{"compound": "beta-lead difluoride", "system": "start: r²SCAN", "method": "G₀W₀@r²SCAN", "minimum direct G0W0 band gap (r2SCAN starting point) [eV]": 7.27, "direct QP gap minus fundamental QP gap (G_0W_0 from r2SCAN) [eV]": 0.16, "measured": "band gap 5.84 eV (298 K, reflectance)"}